Within r2SCAN+U, CaPrCrO4 (Cmc21) is found to have an average volume per atom of 12.6 A^3/atom.
Al$_{22}$Mg$_{7}$O$_{40}$ (Cm) was studied in r²SCAN, where its average volume per atom equals 9.4 A^3/atom.
When V4Ba3O13 (C2/c) is measured, the volume is 16.68 Å³/atom (diffraction). Within GGA-PBEsol, V$_{4}$Ba$_{3}$O$_{13}$ (C2/c) is found to have an average volume per atom of 16.6 A^3/atom.
K2Ga3 (I4/mmm) was studied in r2SCAN+rVV10, where its average volume per atom equals 26.8 A^3/atom.
In experiments on MnV2O6 (C2/m), the volume is 11.39 Å³/atom (diffraction). Within r2SCAN+U, monoclinic manganese metavanadate is found to have an average volume per atom of 11.3 A^3/atom.
Within r²SCAN, Sc5ZrCo4 (P4/mmm) is found to have an average volume per atom of 17.2 A^3/atom.
Within HSE06+D3, CdSb4Te7 (P-3m1) is found to have an average volume per atom of 29.7 A^3/atom.
When GaCs6Sb3 (P21/m) is measured, the volume is 44.01 Å³/atom (diffraction). Within r²SCAN, GaCs$_{6}$Sb$_{3}$ (P2$_{1}$/m) is found to have an average volume per atom of 45.2 A^3/atom.